K7BaY2B15O30 (R32): theory against experiment

Volume: lab: 13.92 Å³/atom (296 K, diffraction) | calculated: DFT-r2SCAN 14.07 Å³/atom